DFT results

DFT (PBEsol) gives SnHgCu$_2$STe$_3$ (No. 8) (+3% axial strain in the [010] direction) a theoretical bandgap of 0.00 eV.
HSE06+D3(BJ) gives ordered Hf$_{0.2}$Ti$_{0.8}$Se$_2$ (No. 164) (remark: doubtful) a theoretical bandgap of 0.26 eV.
HSE06+D3(BJ) gives InHBrI (P3m1) a theoretical bandgap of 0.00 eV.
DD-RSH-CAM gives oxammite (C$_2$H$_{10}$N$_2$O$_5$) (P = 4 GPa) a theoretical bandgap of 7.84 eV.
hybrid DFT (HSE06) predicts that Ruddlesden–Popper Nb$_2$SrLi$_2$O$_7$ (No. 139) (biaxially strained by -0.5% in the (001) plane) has a theoretical bandgap of 3.00 eV.
DFT (r2SCAN) predicts that CuSbAs$_2$ (No. 122) has a theoretical bandgap of 0.00 eV.
Experimentally, NbS3 (P-1) has a band gap of 1.0 eV (photoconduction edge). HSE06+D3 predicts that triclinic niobium trisulfide has a theoretical bandgap of 1.17 eV.
SCAN0 predicts that C$_4$H$_{10}$ (No. 14) (biaxially strained by -3.6% in the (001) plane) has a theoretical bandgap of 9.48 eV.
hybrid DFT (HSE06) predicts that CuNi$_5$ (No. 187) (biaxially strained by +1.5% in the (0001) plane) has a theoretical bandgap of 0.00 eV.
WC gives CsPbCO3H (P-6m2) (at 4.5 GPa) a theoretical bandgap of 0.88 eV.
LC-ωPBE gives Sr$_3$AsClBr$_2$ (No. 123) (+1% biaxial (001) strain at constant perpendicular cell length) a theoretical bandgap of 7.13 eV.
HSEsol gives Y2ScGaN4 (Pmm2) a theoretical bandgap of 1.53 eV.
hybrid DFT (HSE06) gives SnAgGe$_2$Te$_4$ (No. 10) a theoretical bandgap of 0.00 eV.
DFT (r2SCAN) predicts that CsCl-type RhIn (Pm-3m) (-0.5% biaxial strain in the (110) plane) has a theoretical bandgap of 0.00 eV.
DSH predicts that Li$_2$TeCl$_6$ (No. 162) (+1.5% axial strain in the [1-100] direction) has a theoretical bandgap of 4.50 eV.
Measurements on unstrained CdSe (hexagonal, P63mc) find a band gap of 1.74 eV. PBE0 gives CdSe (P42/mnm) (+4.5% biaxial strain in the (100) plane, other dimensions held) a theoretical bandgap of 1.80 eV.
hybrid DFT (HSE06) gives ordered Hf$_{0.75}$Ti$_{0.25}$Pd$_3$ (No. 164) a theoretical bandgap of 0.00 eV.
B1WC predicts that SnPbTe$_2$ (No. 12) has a theoretical bandgap of 0.89 eV.
DFT (PBEsol) predicts that GdKTe$_2$ (No. 166) has a theoretical bandgap of 0.71 eV.
DFT (PBEsol) gives Ni$_6$CoFeB$_4$ (No. 38) (P = 8 GPa) a theoretical bandgap of 0.00 eV.
DFT (LDA) predicts that potassium bromoplatinate (K$_2$PtBr$_6$) (No. 128) has a theoretical bandgap of 1.29 eV.
hybrid DFT (HSE06) gives GaVCu$_2$O$_4$ (No. 187) (in the Cu$_2$AlGaO$_4$ lattice) (remark: doubtful: the run may have ended in a false, metastable or unconverged electronic or spin state) a theoretical bandgap of 0.00 eV.
PBEsol+U predicts that ZnMnIn$_2$F$_6$ (No. 225) (uniaxially strained by -3% along [110], zero transverse strain) has a theoretical bandgap of 2.63 eV.
DFT (LDA) gives AlGa$_2$CuO$_5$ (No. 156) a theoretical bandgap of 0.00 eV.
As measured, C18H14N2O2S2 (P21/c) has an optical gap of 2.46 eV (diffuse reflectance). optB88-vdW predicts that C$_{18}$H$_{14}$N$_2$O$_2$S$_2$ (No. 14) has a theoretical bandgap of 1.96 eV.
PBEsol+DMFT gives Ni7Pd2 (P-31m) a theoretical bandgap of 0.00 eV.
hybrid DFT (HSE06) gives Sn$_4$S$_6$SeTe (No. 160) a theoretical bandgap of 1.08 eV.
WC gives Ru6In5Sn (Cmmm) (+2% biaxial strain in the (001) plane) a theoretical bandgap of 0.00 eV.
r2SCANh predicts that calcium selenite (CaSeO$_3$) (No. 14) (biaxially strained by -1.5% in the (010) plane) has a theoretical bandgap of 5.60 eV.
DFT (r2SCAN) predicts that InLaTe₃Zn (Cmcm) has a theoretical bandgap of 1.41 eV.
MS-PBEl predicts that C$_4$H$_4$Br$_2$ (No. 2) has a theoretical bandgap of 3.07 eV.
Experiment gives unstrained NiCl2 (phase not stated) a band gap of 4.7 eV (charge-transfer gap). DFT (r2SCAN) gives nickel dichloride (NiCl$_2$) (No. 14) (in the PdCl$_2$ lattice) a theoretical bandgap of 0.34 eV.